First-principles data

ScInAlN3 in P-3m1, P-3m1 order with 17% unlike pairs by DFT-PBEsol → vt (polycrystal) 4.761 km/s, θD from elastic constants 713.7 K
rhombohedral Fe2ScIn3S8 in R-3m, -0.75% biaxial strain in the (0001) plane by DFT-PBE → a-axis lattice constant 7.494 Å, c-axis lattice parameter 18.37 Å, density ρ 4.223 g/cm³, average nearest-neighbor distance 2.408 Å, minimum first-shell distance around S 2.321 Å, largest S–ligand distance in the first coordination shell 2.658 Å
orthorhombic InPb2VO6 in Amm2 by DFT (LDA) → calculated band-gap energy 2.07 eV
orthorhombic SiSn in Pmm2 by DFT-PBEsol (remark: doubtful: it includes the strain energy of another functional's geometry) → E_f 0.13 eV/atom
rhombohedral Rb2Cs2PBr in R-3m by PET-MAD-S 1.6 (machine-learned potential) → compression modulus 9 GPa
tetragonal GaInN2 in P4/mmm by DFT-PBE (remark: doubtful) → DOS within ~0.2 eV of EF 0.117 states/eV per atom
monoclinic In3As2Sb in P2/m by r2SCAN+D3(BJ) → DOS within ~0.4 eV of EF 0.485 states/eV per atom
tetragonal tungstic oxide in P-421m by HSE06@PBE → calculated band-gap energy 2.90 eV [measured: WO3 (P21/c): band gap = 2.68 eV (bulk)]
half-Heusler TiCoSb in F-43m, -1.2% biaxial strain in the (111) plane by GW (G₀W₀@PBE) → calculated lowest direct band-gap energy E_dir 2.047 eV
cubic BAs in F-43m by DFT-PBEsol (remark: doubtful) → density ρ 5.250 g/cm³ [measured: density = 5.22 g/cm³ (zincblende, 300 K)]
trigonal In2GaN3 in P3m1 by DFT-r2SCAN → Hill-averaged shear modulus GH 66.11 GPa, E_VRH 173.2 GPa, single-crystal elastic constant C11 241.0 GPa, single-crystal elastic constant C12 109.0 GPa, single-crystal elastic constant C13 95.72 GPa
CaCl2-type CaBr2 in Pnnm by PBE+D3(BJ) → mean atomic volume 32.0 Å³ per atom [measured: volume = 32.74 Å³/atom (diffraction)]
trigonal TiNb5CN5 in P3m1, at 8 GPa by DFT-PBEsol → DOS within ~0.4 eV of EF 0.418 states/eV per atom
orthorhombic CdGe2CuO4 in Pmm2, at 6 GPa by PBE+rVV10L → calculated band-gap energy 0.00 eV
orthorhombic AuAg3 in Pmmn, +2.4% uniaxial strain along [010], other dimensions held by revPBE+D3(BJ) → DOS within ~0.2 eV of EF 0.236 states/eV per atom
trigonal Ga4Se3S in P3m1 by PBE0@PBE → calculated lowest direct band-gap energy E_dir 2.372 eV